Computed values

* EuWO4 (I41/a): r2SCAN+D3 (remark: D3 may have made this false) enthalpy of formation -2.88 eV per atom
* Rh: B3LYP volume 14.2 Å³ per atom [observed: volume 13.75 Å³/atom (diffraction)]
* O18Se5Sr2V3 (No. 62): B3LYP enthalpy of formation -1.85 eV per atom
* double perovskite Ba2MgO6W (No. 225): HSE (remark: of the electrons alone, at long wavelengths) RI 2.01, double refraction 0.000
* TlGaTe2 (I4/mcm): HSEsol lattice constant a 8.395 angstrom, c-axis lattice parameter 6.776 angstrom [observed: a = 8.429, c = 6.865 Å (diffraction)]
* spherocobaltite (CCoO3): revPBE+D3 (remark: D3 may have made this false) calculated minimum direct energy gap 0.73 eV
* AsZn (No. 61): HSE lattice constant a 5.658 angstrom, unit cell dimension b 7.293 angstrom, c-axis lattice parameter 7.583 angstrom [observed: a = 5.679, b = 7.277, c = 7.559 Å (powder, X-ray diffraction, on the paper's own axes)]
* chalcopyrite AgAlTe2: r²SCAN enthalpy of formation -0.44 eV per atom